DFT results

La$_3$KCs$_2$S$_6$ (C2/m) / DFT-PBEsol / aggregate shear-wave velocity V$_S$: 2.290 km s⁻¹ / Debye temperature (elastic): 242.5 K
anti-CdI2-type Ta$_2$C / DFT-r2SCAN / lowest q = 0 optical phonon frequency ν$_{opt}$ (minus sign if imaginary): 123.2 1/cm / basal-plane ρ$_e$-ph at 300 K: 15.26 μΩ-cm / phonon-induced electrical resistivity in the c direction at 300 K: 12.04 μΩ-cm / EPC constant λ: 0.195 / electron mean free path at 300 K: 17.70 nm; vs expt.: resistivity 49 μΩ cm (293 K)
TiZrHf$_2$N$_4$ (I-4m2) / DFT-PBEsol / cell volume per atom: 11.1 Å3/atom
LiI (P6$_3$mc) / DFT-PBEsol / cell volume per atom: 31.8 Å3/atom; vs expt.: LiI (Fm-3m): volume 27.00 Å³/atom (diffraction)
antifluorite Mg$_2$Ge, at a pressure of 4.5 GPa / DFT-PBE / G$_{VRH}$: 48.58 GPa / modulus of elasticity (Hill average): 117.9 GPa / elastic stiffness c11: 132.5 GPa / elastic stiffness c12: 36.66 GPa / elastic stiffness c44: 49.02 GPa / VRH Poisson's ratio: 0.214; vs expt.: Mg2Ge (Fm-3m) at ambient pressure: shear modulus 46.9 GPa (single crystal, isotropic average of measured single-crystal elastic constants), C11 117.9 GPa, C12 23 GPa (sound velocities), C44 47 GPa (single crystal, 298 K, adiabatic)
cassiterite (SnO$_2$), (001)-plane biaxial strain: +1.5% / DFT-PBEsol (remark: without LO-TO splitting) / top zone-centre optical mode: 709 1/cm; vs expt.: unstrained SnO2 (rutile, P42/mnm): highest zone-centre phonon 776 cm⁻¹ (single crystal, B2g, Raman)
ZnBa$_2$N$_2$ (I4/mmm) / DFT-PBEsol / ρ: 5.610 g/cm³ / average nearest-neighbour interatomic distance: 2.130 Å / lattice constant a: 4.124 Å / lattice constant c: 12.81 Å / mean distance d$_{avg}$ of the 5 nearest atoms from the Ba site: 2.855 Å; vs expt.: a = 4.152, c = 13.055 Å (diffraction)
InNaO$_2$ (R-3m) / DFT (LDA) / cell volume per atom: 12.0 Å3/atom